crystal; space group; case; method; bulk modulus [GPa]; experiment
cubic perovskite lanthanum titanium trioxide; -; -; r²SCAN; 200; -
PtSnTe; Pca21; -; r²SCAN; 106; -
ZnW2O6; P42/mnm; -; r²SCAN; 223; -
Ni9Ga; P4/m; -; PBE; 191; -
natalyite (NaVSi2O6); -; -; r²SCAN+U; 126; bulk modulus 114.7 GPa (single crystal, single-crystal XRD in diamond-anvil cell to 11 GPa)
NdFe2SiC; Cmcm; treated as non-magnetic; PBE; 163; -
MnVO3F3; R3; -; r²SCAN+U; 61; -
B2C2N; I41/amd; -; r²SCAN; 364; -
thorium monotelluride (ThTe); P63/mmc; -; r²SCAN; 78; ThTe (Pm-3m): bulk modulus 102 GPa (high-pressure X-ray diffraction)
Ni6Ge2As; P-62m; no spin; r²SCAN; 175; -
Ti2N2IF; P21/m; -; r²SCAN+rVV10; 51; -
Fe2Se3S; P21; -; r²SCAN; 130; -
Tl2Ca4O5; P-3m1; -; r²SCAN+rVV10; 63; -
Gd2Pd2Sn; P4/mbm; -; r²SCAN; 93; -
Ru4OsIr3; Cmmm; -; PBE; 337; -
Cs2Sc2Sn3O10; C2/m; no spin; r²SCAN; 104; -
Gd2Cr2C3; C2/m; -; r²SCAN; 147; -
MoCrCo2B6; Amm2; no spin; PBE; 302; -
GdIr2Be2; I4/mmm; -; r²SCAN; 114; -
Al3O4F; P-1; -; r²SCAN+rVV10; 133; -
TaRe; Pm-3m; -; PBE; 284; -
Ba2CePaO6; C2/m; -; r²SCAN; 115; -
WNiP2; P63/mmc; -; r²SCAN; 205; -
U2O5; C2/m; -; r²SCAN+U; 182; -
Li2HfTaO4; I-4m2; -; r²SCAN; 201; -
TaCo2B4; P42/mmc; -; r²SCAN; 315; -
Pr3Co11B4; P6/mmm; -; PBE; 169; -
V3Mo3SnSi; R3; -; PBE; 206; -
lithium cyanate (LiOCN); Cm; -; r²SCAN+rVV10; 41; -
Ti3W2O11Cl2; P1; -; r²SCAN+rVV10; 72; -
FeBPO4(OH)2; P3221; -; r²SCAN+U; 96; -
antiperovskite Ti3InC; -; -; r²SCAN; 157; -